Crystal & Symmetry & System & Functional & Calculated E$_{gap}$ [eV] & experiment \\
\hline
In$_2$Te$_5$(II) & - & two-dimensional structure, 2-layer-thick film & HSE12 & 1.65 & - \\
BiCoO$_3$ (100) surface & #62 & film thickness 10.9 Å & v2-sregTM & 0.39 & bulk BiCoO3 (tetragonal perovskite, P4mm): band gap 1.7 eV (powder, soft X-ray emission and absorption) \\
MgGaAs & C2 & - & r2SCAN+D3(BJ)-ATM & 0.34 & - \\
monoclinic HfTaS₃Se & No. 6 & 2D slab, 3 layers & r2SCAN+D3(BJ) & 0.00 & - \\
PdNi5 & P-6m2 & (11-20) surface, 3.8 Å film & HISS & 0.00 & - \\
AgBi2F8 & C2/m & (110) surface, 10.5 Å film & PBEsol & 0.00 & - \\
Ag$_3$PTe$_4$ (100) surface & #31 & film thickness 13.0 Å & PBEsol & 0.42 & - \\
hexagonal La2O3 & P-3m1 & - & PBEsol & 3.77 & band gap 5.4 eV (single crystal, optical absorption edge) \\